DFT results

MACE-MPA-0 (machine-learned potential) predicts that the BaAg2SnS4(001) surface in I222, orthorhombic (12.5 Å thick film) has a surface energy γ of 0.24 J/m^2.

DFT (PBE) predicts that Al substituting for Si (14-fold site) in TiTaSi4 in F222 (1 in 24) (remark: doubtful: it includes the strain energy of another functional's geometry) has a substitution energy of 0.17 eV.

r2SCAN meta-GGA predicts that a neutral oxygen vacancy (VO) (next to 2 Ge and 1 Si) in ordered Ge0.5Si0.5O2 in P-421m, tetragonal (24-atom simulation cell, with respect to the elemental phases) (remark: doubtful: it includes the strain energy of another functional's geometry) has a defect formation energy of 5.19 eV.

Measurements on MnP (Pnma) find an ordered moment of 1.3 μB (for Mn). DFT (PBE) gives orthorhombic MnP in Pnma, orthorhombic a density of states N(E) averaged over approximately EF ± 0.2 eV of 0.516 states/eV per atom, a spin polarization around the Fermi energy of -49.23 % and a largest local spin magnetic moment μ_spin of 1.478 μ_B.

r2SCAN meta-GGA predicts that a neutral manganese vacancy (VMn) in calcite-type MnCO3 (40-atom simulation cell, with respect to the elemental phases) (remark: doubtful) has a defect formation energy of 4.25 eV.

HSE06@PBE predicts that the (10-10) surface of BaCa2F6 in P-3m1 (7.0 Å film) has a valence band maximum below the vacuum level of 9.04 eV.

DFT (PBE) predicts that the CaMn2Ge2(100) surface in I4/mmm, tetragonal (3.9 Å thick film) has a density of states N(E) averaged over approximately EF ± 0.2 eV of 0.679 states/eV per atom, a spin polarization around the Fermi energy of -14.41 % and a largest local spin magnetic moment μ_spin of 3.370 μ_B.

HSE06@PBE predicts that a neutral selenium vacancy (VSe) in a sheet of ordered In0.5Ga0.5Se0.5Te0.5 (36 atoms/cell) has a calculated widest gap in the density of states around EF of 0.932 eV and a calculated HOMO-LUMO energy gap ΔEHL of 0.932 eV.

optB88-vdW gives the Nb2Mo3(100) surface in C2/m, monoclinic (13.0 Å thick film) (remark: doubtful: it includes the strain energy of another functional's geometry) a surface energy γ of 3.02 J/m^2.

DFT (PBE) gives ordered Sn0.5Ge0.5O2 in P2, monoclinic a calculated band gap of 2.25 eV.

DFT (PBEsol) gives HfZr5N6 in C2/m, monoclinic a density of states N(E) averaged over approximately EF ± 0.4 eV of 0.315 states/eV per atom.

r2SCAN meta-GGA gives a neutral palladium vacancy (VPd) in Ag2PdO2 in Immm, orthorhombic (35-atom simulation cell, with respect to the elemental phases) a defect formation energy of 1.74 eV.

WC predicts that the Hf2Si(101) surface in I4/mcm, tetragonal (14.0 Å thick film) has a calculated band gap of 0.00 eV.

DFT (PBE) gives Sr substituting for La in LaZnSbS in P4/nmm (1 in 8) a density of states N(E) averaged over approximately EF ± 0.4 eV of 0.214 states/eV per atom.

DFT (PBEsol) predicts that the (001) surface of TiGe2O6 in C2/c (5.2 Å film) has an average distance from each atom to its closest neighbor of 1.792 Å, a film thickness measured between the outermost atomic centers of 4.988 Å and a shortest interatomic distance of 1.755 Å.

DFT (PBEsol) gives the (11-20) surface of AgIn in P3m1 (4.7 Å film) a surface energy γ of 0.67 J/m^2.